Simulation summary

formula; symmetry; system; theory; remark; result; lab value
monoclinic HfSn3S6Se2; #6; neutral point defect V_S (site 5 of 6), 24-atom cell; r²SCAN+D3(BJ); -; "mean radial displacement of the defect's first coordination shell (positive outward) -0.127 Å; greatest distance moved by any host atom 1.151 Å"; -
monoclinic Mn5Fe2; #15; (100) facet, 10.7 Å film; GGA-PBEsol; doubtful; surface energy per unit area 3.4 J m⁻²; -
hexagonal TiCoSi; #189; point defect In_Ti, 1 in 9; r²SCAN; -; energy of substitution 3.1 eV; -
trigonal Ba3Ti2InO9; #164; neutral point defect V_Ti, 30-atom cell, from the pure elements; GGA-PBEsol; -; ΔEf 15.2 eV; -
Y3Ir; Pnma; (010) surface, 4.6 Å film; optPBE-vdW; -; electron work function 3.0 eV; -
trigonal Pt5S8Se2; #164; point defect Br_Se, 1 in 6; r²SCAN; -; "calculated largest gap near EF 0.572 eV; calculated E_gap (HOMO-LUMO) 0.000 eV"; -
monoclinic In3AlSb4; #6; neutral point defect In_Al, 32-atom cell, from the pure elements; PET-OMat-S+D3(BJ) (machine-learned potential); -; ΔEf 0.0 eV; -
rhombohedral Hf2WGa3; #166; -; HISS; -; volume 17 Å³ per atom; -
orthorhombic Ba2MnSi3; #69; -; LDA; -; "density of states within about 0.4 eV of the Fermi energy 0.663 states/eV per atom; spin polarisation of the electronic states near the Fermi level -33.29 %; maximum spin magnetic moment on a single atom 3.357 μ_B"; -
tetragonal RhCu2In; #119; (100) facet, 7.8 Å film; GGA-PBEsol; -; surface energy per unit area 1.7 J m⁻²; -
monoclinic Cs2TaBr2I4; #12; (110) facet, 6.4 Å film; GGA-PBEsol; -; surface energy per unit area 0.1 J m⁻²; -
beta-SeO2; Pmc21; Sn substituting for Se (site 1 of 2), 1 in 16; r²SCAN+D3(BJ)-ATM; -; energy of substitution -2.2 eV; -
monoclinic Hf2Nb2S5Te3; #6; point defect Bi_Te (site 3 of 3), 1 in 6; r²SCAN+D3(BJ); doubtful: the average over energy may be far from the value at the Fermi level itself, and can even change the other way; density of states within about 0.4 eV of the Fermi energy 0.465 states/eV per atom; -
orthorhombic Zr4Ir3PtGa2Al2; #44; -; r²SCAN; -; calculated bandgap 0.0 eV; -
tetragonal La2Zn4SnGe3; #115; neutral point defect B_i, 30-atom cell, from the pure elements; HSE06; doubtful: it includes the strain energy of another functional's geometry; ΔEf 1.8 eV; -
BaMg2MnSe4; P21/m; neutral Se vacancy (next to 4 Mg), 32-atom cell, from the pure elements; GGA-PBEsol; -; ΔEf 3.5 eV; -
cubic Ta2VFe; #221; -; PBEsol+DMFT; -; "largest long-lived d-shell local moment in the paramagnetic state 0.326 μ_B; instantaneous d-shell moment (maximum over sites) 1.846 μ_B; mass enhancement m*/m 1.287"; -
cubic ScPdNi4; #216; neutral point defect Ni_Pd, 24-atom cell, from the pure elements; r²SCAN; -; ΔEf 0.9 eV; -
monoclinic CdZnS2; #8; -; PET-MAD-S 1.6 (machine-learned potential); -; volume 22 Å³ per atom; -
tetragonal ScZr12Al3; #123; neutral point defect V_Zr (site 5 of 5), 32-atom cell, from the pure elements; mBEEF; doubtful: it includes the strain energy of another functional's geometry; ΔEf 2.4 eV; -
cubic Zn4B6O13; #217; point defect Se_O (4-fold site), 3.85% Se; GGA-PBEsol; -; "calculated largest gap near EF 3.350 eV; calculated E_gap (HOMO-LUMO) 3.350 eV"; undoped Zn4B6O13 (I-43m): band gap 5.82 eV (powder, absorption spectroscopy)
tetragonal InAlS2; #140; -; LDA; -; volume 21 Å³ per atom; -
monoclinic Pd5Se4; #14; point defect P_Se (site 1 of 2), 1 in 16; r²SCAN; -; energy of substitution 0.2 eV; -
monoclinic In3GaPAs3; #8; -; HSEsol; -; calculated minimum direct band gap 0.537 eV; -
orthorhombic Sr2Cu2Zn; #71; (100) facet, 8.5 Å film; r²SCAN; -; "nearest-neighbor distance averaged over all atoms 2.687 Å; film thickness (nucleus to nucleus) 6.888 Å; minimum interatomic distance 2.383 Å"; -
Hf3RuZn2; -; film with its surfaces parallel to the (110) planes, about 9 Å thick; r²SCAN; -; density of states within about 0.2 eV of the Fermi energy 0.713 states/eV per atom; -
Nb2In5; -; film with its surfaces parallel to the (100) planes, about 10 Å thick, with Zn for the outermost In; HSE06; -; electron work function 4.0 eV; -
monoclinic MoRu6; #12; (001) facet, 11.9 Å film; WC; doubtful: it includes the strain energy of another functional's geometry; surface energy per unit area 3.3 J m⁻²; -
LiSc2NbO6; R3; Co substituting for Li, 1 in 4; AK13; -; "cell spin magnetic moment 2 μ_B; maximum spin magnetic moment on a single atom 2.048 μ_B"; -
tetragonal Zr2Pd2Cu2GaAl; #115; point defect In_Pd, 12.5% In; HSE06; -; density of states within about 0.4 eV of the Fermi energy 0.212 states/eV per atom; -
trigonal SrBi2S6; #162; -; GGA-PBEsol; -; calculated bandgap 0.0 eV; -
tetragonal Nb8Sn; #139; (100) facet, 9.8 Å film; HSE12; -; density of states within about 0.2 eV of the Fermi energy 0.725 states/eV per atom; -